Task: estimate the mBEEF result for CoNi2Ga in P4/mmm.
Answer: density of states within about 0.2 eV of the Fermi energy 0.531 states/eV per atom, average Fermi velocity 2.935 10⁵ m/s, spin polarization ratio near the Fermi energy -59.84 % and maximum atom-resolved spin moment 1.740 μB

Q: What does rVV10 give for SnO in Pmn21 (-1% biaxial strain in the (001) plane) (remark: without LO-TO splitting)?
A: The highest Γ-point phonon frequency is 467 1/cm.

Task: estimate the GAM result for Sc2Se3 in C2/m, No. 12.
Answer: formation energy from the elements -1.19 eV per atom

Task: estimate the DFT (PBEsol) result for HfVW in P4/nmm, No. 129.
Answer: mass per unit volume 13.85 g cm⁻³, mean distance to the closest neighbouring atom 2.689 Å, a-axis lattice constant 3.141 Å, length of lattice vector c 10.04 Å and mean bond length between the Hf site and its 14 nearest neighbours 3.110 Å

Q: What does r2SCAN+D3(BJ) give for 4Hb-TaS2 in P63/mmc?
A: The wavenumber of the lowest-lying optical phonon at the Brillouin zone centre (negative if imaginary) is 19.47 1/cm.

Q: What does DFT-LDA give for YZrAl4 in F-43m, No. 216?
A: The cell volume per atom is 17.9 Å3/atom.

Q: What does HSE06 hybrid DFT give for α-NiS (remark: without LO-TO splitting)?
A: The highest Γ-point phonon frequency is 281 1/cm.
When NiS (R3m) is measured, the highest zone-centre phonon is 370 cm⁻¹ (Raman).

Task: estimate the DFT (PBEsol) result for Fr2RbH3 in I4/mmm.
Answer: wavenumber of the lowest-lying optical phonon at the Brillouin zone centre (negative if imaginary) 24.60 1/cm, average ε∞ 3.558, orientationally averaged refractive index in the long-wavelength limit 1.886 and Δn (ne − no) -0.019

Task: estimate the PET-OMAD-S (machine-learned potential) result for AlZrZn2 in Amm2, No. 38.
Answer: wavenumber of the lowest-lying optical phonon at the Brillouin zone centre (negative if imaginary) 54.97 1/cm

Q: What does HSE06 hybrid DFT give for Cd3Zn2Te5 in Imm2, No. 44?
A: The computed electronic band gap is 1.69 eV.
Experiment gives Zn0.40Cd0.60Te (alloy, F-43m) a band gap of 1.84 eV (film, 4.5 K, exciton photoluminescence plus binding energy).

Task: estimate the DFT (PBEsol) result for Li2SrGeS4 in I-42m.
Answer: computed electronic band gap 1.97 eV
Experiment gives it an optical gap of 3.75 eV (at an unstated temperature, from the absorption edge).

Task: estimate the vdW-DF-cx result for Cd3Mg2S4Te in R3m, No. 160.
Answer: electron band mass 0.16 m₀

Q: What does LAK give for Pt5Al in P4/mmm, No. 123?
A: The density of states within about 0.2 eV of the Fermi energy is 1.070 states/eV per atom.

Task: estimate the r2SCAN meta-GGA result for NbAl in Fd-3m, No. 227 (same cell size and shape as WAl) (remark: without LO-TO splitting).
Answer: highest Γ-point phonon frequency 369 1/cm

Q: What does HSE06+D3 give for C2BrNO in P-1, No. 2 (under 3 GPa pressure)?
A: The wavenumber of the lowest-lying optical phonon at the Brillouin zone centre (negative if imaginary) is 49.70 1/cm.

Q: What does r2SCAN+D4 give for KCuCl2 in I-42d (+0.75% biaxial strain in the (001) plane)?
A: The computed electronic band gap is 1.83 eV.